TaMo7 (space group Immm) was studied in EAM (force field), where its lowest zone-center optical phonon frequency (negative if imaginary) equals 98.61 1/cm.
MnAuZn6 (space group P4/mmm) (spins alternating (100) planes) was studied in DFT-PBEsol, where its mean density of states in a window of roughly ±0.4 eV centred on EF equals 0.432 states/eV per atom, its largest on-site spin moment equals 2.738 μ_B and its energy referenced to the solution from a ferromagnetic initial guess equals 94.81 meV per Mn atom.
LaCrCl2F4 (space group I4/mmm) (spins alternating (001) planes) was studied in PBE0, where its calculated electronic band gap equals 5.02 eV.
Fe3Al (space group Fm-3m) (+2% biaxial strain in the (111) plane) was studied in DFT (r2SCAN) (remark: doubtful), where its V/N equals 12.4 Å^3/atom.
Within DFT-PBEsol, Mn4Rh4Ir3PtSi4 (space group P-43m) is found to have a mean density of states in a window of roughly ±0.4 eV centred on EF of 0.614 states/eV per atom, a spin polarisation in the vicinity of the Fermi level of -16.80 % and a largest on-site spin moment of 3.621 μ_B.
BaGe4O9 (space group P321) (+0.8% biaxial strain in the (11-20) plane) was studied in DFT (r2SCAN), where its εs equals 10.6.
TiTaIrNi5 (space group Pmm2) was studied in DFT (r2SCAN) (remark: doubtful), where its mean density of states in a window of roughly ±0.2 eV centred on EF equals 0.314 states/eV per atom.
Ca3ScNSb2 (space group Immm) (+1% uniaxial strain along [010]) was studied in MACE-MPA-0 (machine-learned potential), where its V/N equals 24.7 Å^3/atom.
MnFeGe2 (space group P4/mmm) (P4/mmm order with 67% unlike pairs) was studied in BEEF-vdW, where its calculated electronic band gap equals 0.00 eV.
CrTi3P4 (space group P2/m) was studied in PET-OMat-S (machine-learned potential) (remark: not the ground state), where its bulk modulus equals 112 GPa.
When unstrained Nb3Si (Pm-3m) is measured, the volume is 18.79 Å³/atom (diffraction). A15 Nb3Si (space group Pm-3n) (-2.4% biaxial strain in the (111) plane) was studied in DFT (LDA), where its V/N equals 15.5 Å^3/atom.
AuCu2GaS4 (space group I-42m) (-2% biaxial strain in the (001) plane) was studied in PET-OMat-S (machine-learned potential), where its V/N equals 19.4 Å^3/atom.
Within EAM (force field), Co2PdCu2 (space group C2/m) is found to have a lowest zone-center optical phonon frequency (negative if imaginary) of 107.7 1/cm.
Within DFT (r2SCAN), In3AlGaP2As3 (space group Pm) (-2.4% uniaxial strain along [001]) is found to have a V/N of 24.8 Å^3/atom.
Within GLLB-SC, Sn2Pb2SSe3 (space group P3m1) is found to have a calculated Eg^dir of 1.632 eV.
POI3 (space group Pmn21) (+1.5% uniaxial strain along [001]) was studied in r2SCAN+D3(BJ), where its calculated Eg^dir equals 2.400 eV.
Within WC, LiSr2RuO6 (space group I4/m) is found to have a magnetic moment per atom of 0.00 Bohr magnetons per atom.
TiSnSe4O12 (space group P-1) was studied in DFT (r2SCAN), where its mass density equals 4.298 g/cm³, its average nearest-neighbor distance equals 1.739 Å, its lattice parameter a equals 4.796 Å, its cell parameter along the b axis equals 6.803 Å, its lattice parameter c equals 8.474 Å and its mean Sn-site bond distance (CN = 6) equals 2.057 Å.
Within PBEsol+DMFT, FeNiGa2 (space group P4/mmm) is found to have a long-time d-shell moment in the paramagnet (maximum over sites) of 0.466 μ_B, a largest equal-time local magnetic moment of any d shell of 1.760 μ_B and a mass enhancement m*/m of 1.572.
Within MACE-MPA-0 (machine-learned potential), YRhZn4 (space group F-43m) is found to have an aggregate compressional wave velocity VP of 5.193 km s⁻¹, a transverse wave speed cT in a polycrystalline solid of 2.849 km s⁻¹ and a θD^el of 378.9 K.
Within HSE06+D3(BJ), BiAsTe3 (space group C2/m) is found to have a calculated electronic band gap of 0.23 eV.
Within DFT (LDA), Cu3As (space group Pm-3n) (remark: doubtful) is found to have a mean density of states in a window of roughly ±0.2 eV centred on EF of 0.294 states/eV per atom.
Within RPA@r2SCAN, HgSnBi2 (space group P4/mmm) is found to have a configurational energy (Fm-3m ordering taken as zero) of 4.805 meV per atom.
Within DFT-PBEsol, a sheet of TiSe2 is found to have a calculated electronic band gap of 0.00 eV.